| crystal | symmetry | case | method | remark | result | experiment |
|---|---|---|---|---|---|---|
| As2P5I3 | Cm, no. 8 | at 2 GPa | PBE+D3(BJ) | - | lattice constant a 13.94 Å; lattice constant b 3.412 Å; lattice constant c 10.58 Å; density 4.877 g/cm³; mean distance to the nearest neighbour 2.478 Å; shortest distance from P to its first shell of neighbours 2.190 Å | - |
| Ta2Mo4Co7 | R3m, no. 160 | - | PBE | doubtful: it includes the strain energy of another functional's geometry | energy of formation -0.11 eV/atom | - |
| Ca2TiCrO6 | I4/mmm | - | PBE+U | - | energy of formation -3.04 eV/atom | - |
| Co3Ni3Cd2N2 | P-4m2 | - | PBEsol | - | net moment 0.37 μB/atom | - |
| Pd6Ge2Si | P-6 | -1.2% biaxial strain in the (0001) plane | r²SCAN | - | strain normal to the (0001) plane 1.933 % | - |
| rutile VO2 | P42/mnm | - | PBEsol | - | density 4.774 g/cm³; mean distance to the nearest neighbour 1.905 Å; lattice constant a 4.537 Å; lattice constant c 2.803 Å; mean distance from the V site to its 6 nearest neighbours 1.909 Å | density = 4.65 g/cm³ (tetragonal, theoretical density), a = 4.555, c = 2.851 Å (rutile) |
| WMo3S6Te2 | Imm2, no. 44 | +1.5% biaxial strain in the (010) plane | r2SCAN+rVV10 | - | hole mass (harmonic mean over directions) 0.872 m_e | - |
| NaCo2BiO6 | P4mm, no. 99 | - | PBE+U | - | largest spin moment on one atom 3.000 μB | - |
| Co3NiSi4 | R3, no. 146 | +3% uniaxial strain along [1-100] | GFN1-xTB (tight binding) | - | energy relative to the unstrained cell 4.924 meV/atom; uniaxial stress, positive in tension 4.326 GPa | - |
| InBN2 | P-6m2, no. 187 | - | rev-vdW-DF2 | without LO-TO splitting | top optical phonon 884 cm-1 | - |
| LaLuAl2O6 | R32, no. 155 | -2.4% biaxial strain in the (0001) plane | r²SCAN | doubtful | hole mass (harmonic mean over directions) 1.473 m_e; energy relative to the unstrained cell 20.36 meV/atom | - |
| zinc-blende BeSe | F-43m | +4.5% shear strain between [110] and [001] | PBEsol | - | theoretical smallest direct gap 3.905 eV | unstrained BeSe (zincblende, F-43m): smallest direct gap = 5.5 eV (direct gap at zone centre) |
| ice VIII (H2O) | I41/amd | +1% biaxial strain in the (001) plane, other dimensions held | revPBE+D3 | - | energy relative to the unstrained cell 0.307 meV/atom; mean in-plane stress, positive in tension 0.848 GPa | - |
| Cu3TaAs2I2 | Cmm2, no. 35 | - | PBEsol | - | theoretical band gap 0.42 eV | - |
| BaAg2S2 | P-3m1, no. 164 | - | PBEsol | - | volume 23.0 Å³/atom | volume = 23.97 Å³/atom (diffraction) |
| Sc3PSe7 | R3m, no. 160 | at 4 GPa | PBE | - | density of states within about 0.4 eV of the Fermi level 0.181 states/eV per atom | - |
| RuCo3 | P-6m2, no. 187 | - | PBEsol | - | volume 11.2 Å³/atom | - |
| PtNi3GeSi | P3m1, no. 156 | - | vdW-DF2 | - | density of states within about 0.4 eV of the Fermi level 0.470 states/eV per atom | - |
| PtPdSi | F-43m, no. 216 | - | r²SCAN | - | bulk modulus 202 GPa | - |
| KInSe2 | I-42d | -2% biaxial strain in the (001) plane | HSE06@PBE | - | theoretical smallest direct gap 2.266 eV | KInSe2 (C2/c): band gap = 2.71 eV (film, UV/visible spectroscopy) |
| ZrRu2N3 | Immm | - | MACE-MPA-0 (machine-learned potential) | - | lowest optical phonon at the zone centre (negative if imaginary) -171.1 cm⁻¹ | - |
| Fe3Co3Si2 | R3m, no. 160 | - | r²SCAN | - | largest spin moment on one atom 2.945 μB | - |
| SbB2N3 | P6_3/mcm, no. 193 | - | LDA | without LO-TO splitting | top optical phonon 1198 cm-1 | - |
| Ir2NiCuAl4 | Cmmm, no. 65 | +1.2% uniaxial strain along [010] | PBE | - | density of states within about 0.2 eV of the Fermi level 0.329 states/eV per atom; energy relative to the unstrained cell 0.690 meV/atom; uniaxial stress, positive in tension 1.211 GPa | - |
| Hf2ZrC3 | Fmmm | - | LAK | - | theoretical band gap 0.00 eV | - |
| α-boron suboxide | - | -1.6% uniaxial strain along [1-100] | r2SCAN+rVV10 | - | volume 7.2 Å³/atom | unstrained B6O (R-3m): volume = 7.37 Å³/atom (diffraction) |
| CoPd3GeSi3 | Pm, no. 6 | at 2 GPa | PBE | - | lattice constant a 5.594 Å; lattice constant b 3.364 Å; lattice constant c 6.123 Å; density 7.712 g/cm³; mean distance to the nearest neighbour 2.394 Å; shortest distance from Co to its first shell of neighbours 2.312 Å | - |
| Ag2PbSiO4 | P-3m1, no. 164 | at 4 GPa | PBEsol | - | theoretical band gap 0.00 eV | - |
| ordered Mg0.5Zn0.5O | Cm, no. 8 | +1.5% biaxial strain in the (001) plane, other dimensions held | HSE06@PBE | - | theoretical smallest direct gap 3.584 eV | Mg0.5Zn0.5O (alloy, P63mc): band gap = 4.5 eV (film) |
| TiSiC2 | P3m1, no. 156 | - | revTPSS | - | theoretical smallest direct gap 0.802 eV | - |
| cubic diamond (carbon) | - | -0.5% biaxial strain in the (001) plane | PET-OMat-S (machine-learned potential) | - | energy relative to the unstrained cell 1.077 meV/atom; mean in-plane stress, positive in tension -5.850 GPa | - |
| MgCdSnGeO6 | R3 | - | SevenNet-l3i5 (machine-learned potential) | - | shear modulus (Hill average) 60.00 GPa; Young's modulus (Hill average) 156.7 GPa; elastic constant C11 272.4 GPa; elastic constant C12 122.8 GPa; elastic constant C13 67.77 GPa; elastic constant C33 188.8 GPa | - |